DFT results

crystal	space group	system	functional	theoretical smallest direct gap [eV]	measured
alpha-caesium chloride	-	under biaxial strain of +0.5% in the (001) plane	LDA	4.968	unstrained CsCl (Pm-3m): band gap 8.3 eV
LuF3	P-3m1	-	HSE06@PBE	10.21	-
Ta3NbO10	Pmm2	-	HSE06@PBE	4.282	-
LaYO3 (lanthanum yttriate)	#156	-2.25% uniaxial strain parallel to [1-100]	PBE0	6.738	-
Ag2BaS2	#164	-	GW (G₀W₀@PBE)	1.613	-
InSbSTe2	-	sheet	rSCAN	1.171	-
Ba2LaO6Sb	#12	-	HSE	5.757	-
cubic PbTiO3	Pm-3m	on the lattice of BaTiO3	WC	1.649	-
CsPbBr3 (cesium lead tribromide)	#221	constrained to the CsPbCl3 lattice	r²SCAN	1.391	-
skutterudite iridium triphosphide	-	-	HSEsol	1.070	-
K2NiF4-type barium orthoplumbate	-	+3.6% shear, axes [001] and [110]	GGA-PBE	1.586	-
O4Sn3Sr	#8	-	HSE06@PBE	1.468	-